Simulation summary

crystal; space group; system; experiment; theory; remark; result
cubic double perovskite strontium chromium rhenium oxide; -; -; a = 7.815 Å (powder, X-ray diffraction); PBE; doubtful; "a-axis lattice constant 7.870 Å; D_calc 6.941 g/cm³; mean NN distance 2.128 Å; shortest O nearest-neighbour distance 1.963 Å; first-shell O bond distance (max.) 1.972 Å"
Zr₃TiS₄Se₄; P3m1, trigonal; -; -; PET-MAD-S 1.6+D3(BJ) (machine-learned potential); without LO-TO splitting; highest phonon wavenumber at q = 0 (without LO–TO splitting) 331 1/cm
Sr2AlNbO6; P4/mmm; -; -; r2SCAN; -; average volume per atom 12.0 Å³ per atom
TiNbGa₂; Pmmm, orthorhombic; -1.5% biaxial strain in the (001) plane; -; SevenNet-l3i5 (machine-learned potential); without LO-TO splitting; highest phonon wavenumber at q = 0 (without LO–TO splitting) 272 1/cm
Y₂ScNbO₇; Cm, monoclinic; +1.2% biaxial strain in the (010) plane; -; PBE; -; "ΔE vs. the undeformed cell 2.168 meV per atom; direction-averaged in-plane stress σip (positive for tension) 1.909 GPa"
cubic perovskite BaMoO₃; -; -; -; PBE; -; "VRH Poisson's ratio 0.288; isotropic aggregate VP 6.508 km s⁻¹; shear sound speed (polycrystalline) 3.548 km s⁻¹; ΘD (elastic) 494.7 K"
CsCu₂Br₃; Cmcm, orthorhombic; on the lattice of CsCu2I3; -; PBE; without LO-TO splitting; highest phonon wavenumber at q = 0 (without LO–TO splitting) 170 1/cm
Mg2Zn2S3Se; Amm2; +2% biaxial strain in the (100) plane, other dimensions held; -; PW91; -; directional harmonic mean hole mass ⟨1/mh*⟩⁻¹ 0.507 m_e
Ga4Te2SeS; P3m1; -; -; LDA; without LO-TO splitting; highest phonon wavenumber at q = 0 (without LO–TO splitting) 303 1/cm
RuNi₃Ge₃Si; Pm, monoclinic; +2.4% biaxial strain in the (001) plane; -; PBE; -; average volume per atom 14.1 Å³ per atom
Ge₂SiC; P6̄m2, hexagonal; at 1 GPa; -; LDA; without LO-TO splitting; highest phonon wavenumber at q = 0 (without LO–TO splitting) 508 1/cm
BiSbS₃; R3m, rhombohedral; +1.5% uniaxial strain along [1-100]; -; LAK; -; calculated lowest direct bandgap 0.827 eV
CaHfPt10; P6/mmm; -; -; PET-OMat-S (machine-learned potential); -; average volume per atom 18.1 Å³ per atom
tetragonal BaTiO3; P4mm; +0.5% biaxial strain in the (100) plane; -; MACE-MPA-0 (machine-learned potential); -; "ΔE vs. the undeformed cell 0.356 meV per atom; direction-averaged in-plane stress σip (positive for tension) 0.835 GPa"
MoTaS₂Se₂; P6̄m2, hexagonal; -; -; PBE+D3(BJ); -; average volume per atom 19.2 Å³ per atom
CuSn₃O₄; P4mm, tetragonal; +1% biaxial strain in the (001) plane, other dimensions held; -; rev-vdW-DF2; -; "mean NN distance 2.148 Å; shortest Sn nearest-neighbour distance 2.248 Å; first-shell Sn bond distance (max.) 2.269 Å"